DFT results

crystal, space group, system, method, result, experimental value
scheelite-type CaMoO4, -, (110) in-plane biaxial strain of +3%, MACE-MPA-0 (machine-learned potential), atomic volume 14.3 Å3/atom, unstrained CaMoO4 (I41/a): volume = 12.98 Å³/atom (diffraction)
stannite Cu2HgSiTe4, I-42m, -, WC, E_form 0.00 eV/atom, -
KLa2NbO6, C2/m, -1.5% biaxial strain in the (010) plane, evGW0@r²SCAN, calculated min. direct gap 5.914 eV, -
ordered Mg0.2Cd0.8Te, I-4m2, (001) in-plane biaxial strain of -1%, AM05, calculated E_gap 1.03 eV, -